crystal, space group, method, result, observed
Sc₂PdGe₃, "Cm, monoclinic", r2SCAN, elastic constant (C11) 149 GPa; elastic constant (C12) 79.8 GPa; elastic constant (C13) 60.4 GPa; elastic constant (C22) 146 GPa; elastic constant (C23) 85.2 GPa; elastic constant (C33) 160 GPa, -
tungsten(VI) oxide, "Pnma, orthorhombic", r2SCAN, "electrons per atom (filled shells, W 5d) 3.0; band centre from the valence band top (filled shells, W 5d) -4.42 eV; electrons per atom (filled shells, O 2p) 4.8; band centre from the valence band top (filled shells, O 2p) -2.64 eV", -
yttrium tetraboride, "P4/mbm, tetragonal", r2SCAN, shear modulus 149 GPa; Young's modulus 351 GPa; Poisson ratio 0.18; density 4.33 g/cm³; hydrostatic bulk modulus 183 GPa; universal anisotropy index 0.43, "Young's modulus 350 GPa, density 4.36 g/cm³ (tetragonal, theoretical (X-ray) density), bulk modulus 185 GPa (powder, high-pressure X-ray diffraction)"
Na₂Mg₃SnAs₄, "Cm, monoclinic", r²SCAN+rVV10, formation energy -0.63 eV per atom, -
Sr₂FeIrO₆, "P2₁/c, monoclinic", r²SCAN+U, plasma frequency 2.51 eV; rms Fermi velocity 3.62 ×10⁵ m/s; resistivity times mean free path 29.7 ×10⁻¹⁶ Ω m²; lowest plasma frequency 2.48 eV; highest plasma frequency 2.55 eV; resistivity times mean free path along best axis 29.0 ×10⁻¹⁶ Ω m², -
cubic sodium bismuthide, -, r²SCAN+rVV10, bulk modulus 22 GPa, -
HfTi₃Nb, "P1̄, triclinic", r2SCAN, states at the Fermi level per eV per atom of its element (Hf 5d) 0.77; states at the Fermi level per eV per atom of its element (Ti 3d) 1.07; states at the Fermi level per eV per atom of its element (Nb 4d) 1.18, -
NbSe₄, "P4/mcc, tetragonal", r2SCAN, unscreened plasma energy of free electrons 2.84 eV; least unscreened plasma energy over polarisations 2.19 eV; lowest plasmon 1.17 eV; width of clear window above plasmon 0.12 eV; sunlight absorbed by an opaque piece 61 %; daylight through a 10 nm film 37 %, -
Cs₂LiNpCl₆, "Fm3̄m, cubic", r²SCAN+U, "sizes of spin moments (with spin-orbit coupling, Np) 3.56 μB; net spin moment (with spin-orbit coupling) 3.88 μB per formula unit", -
La₄Bi₂AsS, "Imma, orthorhombic", r²SCAN+rVV10, resistivity times mean free path along worst axis 35.9 ×10⁻¹⁶ Ω m², -
ScTiIr, "P6̄2m, hexagonal", r2SCAN, interband ε2 (0.5 eV) 46; interband ε2 (0.75 eV) 26; interband ε2 (1 eV) 24; interband ε2 (1.25 eV) 21; interband ε2 (1.5 eV) 20; interband ε2 (2 eV) 17, -
yttrium oxycarbonate, "Ama2, orthorhombic", r2SCAN, hole mass (along a) 1.9 m_e; hole mass (along c) 2.6 m_e; hole mass (along b) 6.5 m_e, -
Hg₂TeS, "I4̄2d, tetragonal", r²SCAN+rVV10, "electrons per atom (filled shells, S 3p) 5.0; band centre from the Fermi level (filled shells, S 3p) -3.12 eV", -
MgGa₄Al, "C2/m, monoclinic", r2SCAN, mean Bader charge (Mg) 1.57 e; mean Bader charge (Ga) -0.55 e; mean Bader charge (Al) 0.64 e, -
CsNaHfSe₃, "Cmcm, orthorhombic", r²SCAN+rVV10 shifted to the HSE06 gap, refractive index at long wavelengths 2.22; electronic permittivity 4.91; refractive index at 589 nm 2.39; birefringence at long wavelengths 0.158; birefringence at 589 nm 0.279; onset of direct absorption at 1 per μm 2.69 eV, -
Ba₂La₃Sn₄, "P2₁/c, monoclinic", r2SCAN, states at Fermi level with spin-orbit coupling 0.25 per eV per atom, -